Simulation summary

Crystal, Symmetry, System, experiment, Theory, Remark, Result
LaCu2Ga, R-3m, -, -, AM05, -, volume 18.9 Å³ per atom
Be2CdHgSe4, I-4, -, -, HSE06 hybrid DFT, without LO-TO splitting, highest phonon wavenumber at q = 0 (without LO–TO splitting) 495 cm⁻¹
ordered BeCdS0.5Te1.5, Pmm2, -, -, BLYP+D4, -, volume 25.7 Å³ per atom
Y2Zr2O7, C2/m, -, Y2Zr2O7 (Fm-3m): formation enthalpy = -3.8838 eV/atom (298 K), DFT (PBEsol), -, formation enthalpy -3.49 eV/atom
SrCO3, R3m, "ε_[0001] = -0.75%, uniaxial", -, PBE0-1/3, -, calculated smallest direct gap 8.127 eV; energy difference ΔE with respect to the unstrained lattice 0.222 meV per atom; σ_uniaxial (tensile > 0) -0.343 GPa
ZrOsGa, P-62m, -, -, SevenNet-l3i5 (machine-learned potential), -, formation enthalpy -0.46 eV/atom
SrVF6, R-3m, on the lattice of BaVF6, -, DFT (PBEsol), -, magnetization M 0.12 μ_B/atom
LiAlS2, P3m1, -, -, HSE06 hybrid DFT, -, calculated E_gap 3.77 eV
LaPdMnGe2, I-4m2, +2% (110) biaxial strain, -, r2SCAN meta-GGA, without LO-TO splitting, highest phonon wavenumber at q = 0 (without LO–TO splitting) 216 cm⁻¹
Li2InBS4, I-4, -, -, optB86b-vdW, -, volume 18.7 Å³ per atom
Co3MgC, Pm-3m, with the lattice vectors of Co3ZnC, -, DFT (PBEsol), -, minimum optical phonon frequency ω_min at the Γ point (imaginary modes negative) 170.9 cm⁻¹
CuNi2Si, P4/mmm, -, -, SCAN, doubtful: it includes the strain energy of another functional's geometry, formation enthalpy -0.34 eV/atom
KGaH2, Cmcm, -, -, HSE06 hybrid DFT, doubtful: two programs disagree under PBEsol, ⟨dNN⟩ 1.917 Å; Ga–neighbour distance averaged over the 2 closest atoms 1.653 Å
ordered MoTa0.5Nb0.5C2, Pmm2, with the lattice vectors of Ti2TaNbC4, -, vdW-DF3-opt1, -, DOS within ~0.2 eV of EF 0.446 states/eV per atom
Lu2CuAl3, Cm, -, -, r2SCAN meta-GGA, -, λ 0.430; electron mean free path at 300 K 5.207 nm
ordered ScTe0.5Se0.5, P6_3/mmc, -, -, DFT (PBEsol), -, formation enthalpy -1.51 eV/atom
Si3Ge2Sn, I-4m2, "ε_[001] = +2.4%, uniaxial", -, r2SCAN meta-GGA, -, mean ε_trans -0.622 %
defect chalcopyrite MnGa2S4, -, -3% (001) biaxial strain, "unstrained MnGa2S4 (I-4): a = 5.46 Å (single crystal, X-ray diffraction); unstrained MnGa2S4 (α, C2/c): density = 3.6 g/cm³ (X-ray density)", HSE06 hybrid DFT, -, a 5.346 Å; lattice parameter c 10.61 Å; crystallographic density Dx 3.534 g/cm³; ⟨dNN⟩ 2.303 Å; distance from gallium to the closest atom in its first coordination shell 2.283 Å; longest Ga bond length in the first coordination shell 2.285 Å
TiTaSi3C5, P3m1, -, -, PBEsol+SOC, -, DOS within ~0.2 eV of EF 0.389 states/eV per atom
1T-HfTe2, -, at 1 GPa, -, DFT-LDA, without LO-TO splitting, highest phonon wavenumber at q = 0 (without LO–TO splitting) 190 cm⁻¹
YPdAs, P6_3mc, -, -, TM, -, formation enthalpy -1.20 eV/atom
ZnGa2GeN4, I-42m, -, "ZnGa2GeN4 (alloy, P63mc): band gap = 3.02 eV", HSE06 hybrid DFT, -, calculated E_gap 2.99 eV
Al2TeSe4, I4/m, -, -, DFT (PBEsol), -, static dielectric constant ε0 16.9
PtPd2In, P4/mmm, -, -, DFT (PBEsol), -, bulk modulus B 191 GPa